First-principles data

We ran r2SCAN on P2Te3O11 (space group P21/c) and found that its theoretical bandgap is 4.0 eV.
When orthorhombic Ag$_2$BiAsS$_4$ (space group #74) is calculated with r2SCAN, the Bader volume averaged over Ag sites is 18.7 Å³, the Bader volume averaged over Bi sites is 20.9 Å³, the Bader volume averaged over As sites is 16.7 Å³ and the Bader volume averaged over S sites is 22.7 Å³.
We ran r2SCAN on orthorhombic HfZr$_2$N$_4$ (space group #63) and found that its stiffness coefficient c$_{44}$ is 151 GPa, its stiffness coefficient c$_{55}$ is 56.1 GPa and its stiffness coefficient c$_{66}$ is 109 GPa.
When rhombohedral Tl$_6$WCl$_{12}$ (space group #148) is calculated with r²SCAN+rVV10, the EFG tensor eigenvalue V$_{zz}$ for Tl is 10.2 ×10²¹ V/m², the quadrupole asymmetry parameter for thallium is 0.53, the EFG tensor eigenvalue V$_{zz}$ for W is 2.02 ×10²¹ V/m² and the quadrupole asymmetry parameter for tungsten is 0.00.
When hexagonal Y$_3$Mg$_3$CuAuAl (space group #174) is calculated with r2SCAN, the electronic DOS at the Fermi energy is 0.57 per eV per atom.
When orthorhombic C$_5$H$_4$N$_4$S (space group #72) is calculated with r²SCAN+rVV10, the conduction-band effective mass is 3.00 mₑ.
We ran r2SCAN on TiSnO4 (space group Cm) and found that its Ti 3d electron count per atom (filled states) is 1.9, its DOS-weighted average of E − E$_{VBM}$ over occupied Ti 3d states is -3.42 eV, its Sn 5s electron count per atom (filled states) is 0.6, its DOS-weighted average of E − E$_{VBM}$ over occupied Sn 5s states is -6.74 eV, its Sn 5p electron count per atom (filled states) is 0.8 and its DOS-weighted average of E − E$_{VBM}$ over occupied Sn 5p states is -4.23 eV.
We ran r2SCAN on Ca3Ru2Ge4 (space group C2/m) and found that its lightness in the CIE L*a*b* color space is 72, its a* value is 1, its CIELAB yellow-blue coordinate b* is -3 and its C*$_{ab}$ is 3.
When monoclinic Na$_3$SrNp$_2$S$_6$ (space group #12) is calculated with HSE06, the theoretical bandgap is 0.1 eV.
When rhombohedral YbAu$_3$Al$_7$ (space group #167) is calculated with r2SCAN, the Yb spin moment magnitude (with SOC) is 0.20 μ_B.
We ran r²SCAN+rVV10 on triclinic C$_4$H$_{12}$N$_{10}$O$_8$ (space group #2) and found that its cell volume per atom is 9 Å³/atom. Experimentally, it has a volume of 9.45 Å³/atom (173 K, diffraction).
We ran r2SCAN on orthorhombic ZrVCo (space group #38) and found that its Bader volume averaged over Zr sites is 14.7 Å³, its Bader volume averaged over V sites is 14.1 Å³ and its Bader volume averaged over Co sites is 16.6 Å³.
When monoclinic Sr$_3$Ag$_2$Bi$_4$ (space group #12) is calculated with r²SCAN+rVV10, the electronic DOS at the Fermi energy is 0.088 per eV per atom.
We ran GW (G0W0 from r²SCAN) on Ba2OsH6 (space group Fm-3m) and found that its theoretical bandgap is 3.5 eV.
We ran HSE06 on Cr2P3O10 (space group P21/m) and found that its theoretical minimum direct band gap is 0.32 eV.
We ran r²SCAN+SOC on orthorhombic SrSb$_2$Se$_4$ (space group #63) and found that its r2SCAN+SOC band gap is 0.15 eV.
We ran r²SCAN+U on triclinic LiMo$_3$O$_4$(PO$_4$)$_3$ (space group #2) and found that its first-neighbor distance r(P–O) is 1.52 angstrom, its first-neighbor distance r(Mo–O) is 1.67 angstrom and its first-neighbor distance r(Li–O) is 2.14 angstrom.
When Na2PuZr2Te6 (space group C2/m) is calculated with r²SCAN+rVV10, the highest spin moment in any atom-centred sphere is 5.10 μ_B.
We ran r²SCAN+rVV10 on monoclinic Y$_6$SbTe$_3$S$_2$ (space group #12) and found that its interband ε$_2$ at 0.5 eV is 32, its interband ε$_2$ at 0.75 eV is 20, its interband ε$_2$ at 1 eV is 13, its interband ε$_2$ at 1.25 eV is 9.7, its interband ε$_2$ at 1.5 eV is 16 and its interband ε$_2$ at 2 eV is 6.7.
When tetragonal BaAg$_2$SeS (space group #108) is calculated with r²SCAN+rVV10 shifted to the HSE06 gap, the refractive index n (λ → ∞) is 2.48, the electronic dielectric constant is 6.17, the 589 nm refractive index is 2.74, the long-wavelength refractive-index anisotropy is 0.102, the refractive-index anisotropy at 589 nm is 0.134 and the direct absorption onset at α = 1 μm⁻¹ is 1.77 eV.
We ran r²SCAN+rVV10 on triclinic C$_{17}$H$_{19}$N (space group #2) and found that its a-axis electron effective mass is 1.2 mₑ, its electron effective mass m* parallel to the reciprocal axis b* is 4.4 mₑ and its conduction-band effective mass at 3° from the c axis is 7.9 mₑ.
When orthorhombic Ca$_3$Mg$_9$Ag$_2$ (space group #71) is calculated with r2SCAN, the ratio of absorption cross-section to particle volume for a small sphere suspended in water at wavelengths of 400 to 700 nm is 24 μm²/μm³ and the ratio of absorption cross-section to particle volume for a small sphere suspended in water at wavelengths of 700 to 1350 nm is 2.4 μm²/μm³.
We ran r2SCAN on tetragonal ordered Mg$_{0.6}$Zn$_{0.4}$ (space group #136) and found that its ΔE$_f$ is -0.1 eV atom⁻¹.
We ran r2SCAN on hexagonal ordered MnTe$_{0.75}$Se$_{0.25}$ (space group #187) and found that its conduction-band effective mass is 0.88 mₑ.
We ran r²SCAN+rVV10 on triclinic C$_{15}$H$_{10}$ClFO (space group #2) and found that its cell volume per atom is 10 Å³/atom.
When O8PbPuV2 (space group #12) is calculated with r²SCAN+U, the ΔE$_f$ is -2.5 eV atom⁻¹.
We ran HSE06 on trigonal Ba$_3$BiPu$_2$O$_9$ (space group #164) and found that its theoretical bandgap is 2.0 eV.
We ran r2SCAN on Sc2Al (space group P63/mmc) and found that its EFG tensor eigenvalue V$_{zz}$ for Al is 0.80 ×10²¹ V/m², its quadrupole asymmetry parameter for aluminum is 0.00, its absolute value of eQV_zz/h at the aluminum nucleus is 2.84 MHz and its max. NQR freq. (Al) is 0.851 MHz.
When Mg3BN3 (space group P4/mmm) is calculated with GW (G0W0 from r²SCAN), the theoretical minimum direct band gap is 2.10 eV, the QP weight at the VBM is 0.75 and the spectral weight of the quasiparticle peak at the CBM is 0.82.
When orthorhombic NaLiSe (space group #62) is calculated with r2SCAN, the average Na Bader charge is 0.84 e, the average Li Bader charge is 0.87 e and the average Se Bader charge is -1.71 e.
We ran r2SCAN on tetragonal Sc$_4$MgRh$_5$ (space group #123) and found that its ε′(633 nm) is -6.7 and its absorptive part ε$_2$ of the complex permittivity for 633 nm light is 11.
When monoclinic Tl$_3$NpS$_3$ (space group #11) is calculated with r²SCAN+rVV10, the cell volume per atom is 29 Å³/atom.